GFN1-xTB (tight binding) run on hexagonal WTiS2Se2 (P-6m2, hexagonal) finished: elastic constant C44 = 5.71 GPa, Poisson's ratio (Hill average) = 0.330
PET-MAD-S 1.6 (machine-learned potential) run on PtAu (P-6m2) finished: elastic constant C44 = 13.10 GPa, Poisson's ratio (Hill average) = 0.412
PET-OMAD-S (machine-learned potential) run on InAlBi2 (R-3m) finished: elastic constant C44 = 29.78 GPa, Poisson's ratio (Hill average) = 0.349, longitudinal speed of sound in a polycrystal = 2.860 km/s, transverse speed of sound in a polycrystal = 1.379 km/s, elastic Debye temperature = 152.6 K
GFN1-xTB (tight binding) run on CSi2 (P-3m1) finished: elastic constant C44 = 49.22 GPa
PET-OMat-S (machine-learned potential) run on rhombohedral ordered Cd0.8Hg0.2Se (R3m, rhombohedral) finished: elastic constant C44 = 12.87 GPa
PET-OMat-S (machine-learned potential) run on hexagonal PdRuSi (P-62m, hexagonal) finished: elastic constant C44 = 107.5 GPa, Poisson's ratio (Hill average) = 0.379, longitudinal speed of sound in a polycrystal = 5.424 km/s, transverse speed of sound in a polycrystal = 2.394 km/s, elastic Debye temperature = 332.5 K
SevenNet-0+D3(BJ) (machine-learned potential) run on InS (R3m) finished: elastic constant C44 = 8.70 GPa
EAM (force field) run on trigonal CoAg2Al3 (P3m1, trigonal) (remark: doubtful: it relaxed to a cell whose proportions differ from the given one's by over 8%) finished: elastic constant C44 = 24.79 GPa, Poisson's ratio (Hill average) = 0.350, longitudinal speed of sound in a polycrystal = 4.877 km/s, transverse speed of sound in a polycrystal = 2.343 km/s, elastic Debye temperature = 312.2 K
PET-MAD-S 1.6 (machine-learned potential) run on tetragonal GaAl2As3 (I-4m2, tetragonal), using the GaAl2P3 cell parameters finished: elastic constant C44 = 56.87 GPa
SevenNet-0 (machine-learned potential) run on trigonal W3ReFe8 (P3m1, trigonal) finished: elastic constant C44 = 54.63 GPa
PET-OMat-S (machine-learned potential) run on InAlN2 (P4/mmm) finished: elastic constant C44 = 165.3 GPa
PET-OMat-S (machine-learned potential) run on rhombohedral ScTaPd2Pb2 (R3m, rhombohedral) finished: elastic constant C44 = 33.97 GPa
MACE-MPA-0 (machine-learned potential) run on CaOsS3 (I4/mcm) finished: elastic constant C44 = 8.48 GPa
MACE-MPA-0 (machine-learned potential) run on rhombohedral HfNbO4 (R-3m, rhombohedral) finished: elastic constant C44 = 154.6 GPa, Poisson's ratio (Hill average) = 0.345, longitudinal speed of sound in a polycrystal = 6.806 km/s, transverse speed of sound in a polycrystal = 3.310 km/s, elastic Debye temperature = 501.4 K
PET-OMat-S+D3(BJ) (machine-learned potential) run on trigonal antimony trisulfide (P-3m1, trigonal) finished: elastic constant C44 = 14.13 GPa, Poisson's ratio (Hill average) = 0.314
DFT (r2SCAN) run on B2 PdAl finished: elastic constant C44 = 92.38 GPa, Poisson's ratio (Hill average) = 0.345, longitudinal speed of sound in a polycrystal = 5.697 km/s, transverse speed of sound in a polycrystal = 2.773 km/s, elastic Debye temperature = 383.0 K
DFT-PBE run on CuGaAl (F-43m) finished: elastic constant C44 = 51.08 GPa, Poisson's ratio (Hill average) = 0.297, longitudinal speed of sound in a polycrystal = 5.069 km/s, transverse speed of sound in a polycrystal = 2.723 km/s, elastic Debye temperature = 357.1 K
PET-OMAD-S (machine-learned potential) run on VHfCN (R3m) finished: elastic constant C44 = 180.3 GPa, Poisson's ratio (Hill average) = 0.241, longitudinal speed of sound in a polycrystal = 6.863 km/s, transverse speed of sound in a polycrystal = 4.009 km/s, elastic Debye temperature = 610.6 K
DFT-PBEsol run on PbGe3 (P-4m2), on the lattice of SnGe3 finished: elastic constant C44 = 33.75 GPa, Poisson's ratio (Hill average) = 0.317, longitudinal speed of sound in a polycrystal = 3.824 km/s, transverse speed of sound in a polycrystal = 1.980 km/s, elastic Debye temperature = 223.6 K
DFT-PBEsol run on cubic cesium germanium chloride (Pm-3m, cubic) finished: elastic constant C44 = 12.39 GPa, Poisson's ratio (Hill average) = 0.271, longitudinal speed of sound in a polycrystal = 3.846 km/s, transverse speed of sound in a polycrystal = 2.156 km/s, elastic Debye temperature = 234.8 K
SevenNet-0 (machine-learned potential) run on rhombohedral MgZn5O6 (R3, rhombohedral) finished: elastic constant C44 = 37.83 GPa
DFT (LDA) run on cubic rhodium (Fm-3m, cubic) finished: elastic constant C44 = 222.4 GPa, Drude plasma energy (mean over directions) = 10.46 eV, resistivity times mean free path, ρλ (mean over directions) = 3.166 10⁻¹⁶ Ω m², Poisson's ratio (Hill average) = 0.258, longitudinal speed of sound in a polycrystal = 6.613 km/s, transverse speed of sound in a polycrystal = 3.777 km/s; vs measured: C44 184.1 GPa (single crystal, 300 K), plasma energy 4.16 eV (from infrared Drude fit, optical), Poisson's ratio 0.26 (fcc, 293 K), longitudinal speed of sound 6190 m/s, transverse speed of sound 3.64 km/s; Rh (Fm-3m): product of resistivity and mean free path 4.5 10⁻¹⁶ Ω m² (film, by Fuchs' model, Fuchs-Sondheimer fit of resistivity against thickness)
MACE-MPA-0 (machine-learned potential) run on rhombohedral Li2BiNbO6 (R3, rhombohedral) finished: elastic constant C44 = 69.15 GPa, Poisson's ratio (Hill average) = 0.241, longitudinal speed of sound in a polycrystal = 5.606 km/s, transverse speed of sound in a polycrystal = 3.275 km/s, elastic Debye temperature = 476.7 K
PET-OMat-S (machine-learned potential) run on Pt6TiSi2 (P-6) finished: elastic constant C44 = 73.36 GPa, Poisson's ratio (Hill average) = 0.400, longitudinal speed of sound in a polycrystal = 4.092 km/s, transverse speed of sound in a polycrystal = 1.669 km/s, elastic Debye temperature = 227.1 K